Computed values

Crystal; Space group; measured; Theory; Atomic volume [Å3/atom]
hexagonal ordered Hf₀.₅Zr₀.₅N; P-6m2; -; DFT (PBEsol); 12
tetragonal Ge₅Sn; I-4m2; -; MACE-MPA-0 (machine-learned potential); 25
tetragonal ordered K₂Se₀.₅S₀.₅; P4/mmm; -; DFT (PBE); 37
orthorhombic Ga₃NAs₂; Imm2; -; PET-MAD-S 1.6 (machine-learned potential); 18
cubic GaAs; -; volume 22.59 Å³/atom (diffraction); DFT (PBE); 24
orthorhombic Si₂CGe; Pmn2₁; -; PET-OMat-S (machine-learned potential); 15
rock-salt InN; Fm-3m; InN (P63mc): volume 15.39 Å³/atom (diffraction); r2SCAN+rVV10; 13
tetragonal YRu₂Si₂; I4/mmm; -; PET-OMat-S (machine-learned potential); 17